DFT results

Formula, Space group, System, observed, Method, Result
FeCoB, "Ima2, orthorhombic", -, -, TM, electronic DOS in a window of about ±0.4 eV centered on the Fermi energy 0.685 states/eV per atom; spin polarization near the Fermi level -33.89 %; highest spin moment of any atom 2.175 μ_B; energy relative to the composition-weighted average of Fe₂B and Co₂B in their I4/mcm forms -15.50 meV atom⁻¹
Mg2Pd3Sb, P-3m1, -1.2% biaxial strain in the (0001) plane, -, HSEsol, cell volume per atom 15.9 A^3/atom
SrMgO2, P4/nmm, -, -, r²SCAN, electron band mass 0.56 m_0
MgGa, Pm-3m, -, MgGa (I41/a): volume 19.16 Å³/atom (diffraction), WC, cell volume per atom 19.1 A^3/atom
Li2PbSnCl6, R3, -, -, r²SCAN, heat of formation -1.57 eV atom⁻¹
In₂BiSbSe₄, "P2/m, monoclinic", -, -, vdW-DF2, lowest optical phonon frequency at Γ (imaginary shown as negative) -47.84 1/cm
In₂SnBi₂, "C2/m, monoclinic", "(100) plane strained biaxially by +1%, remaining dimensions unchanged", -, PBEsol, lowest optical phonon frequency at Γ (imaginary shown as negative) 20.20 1/cm
GaAlTeS₂, "Cmc2₁, orthorhombic", -, -, rSCAN, calculated band-gap energy 1.17 eV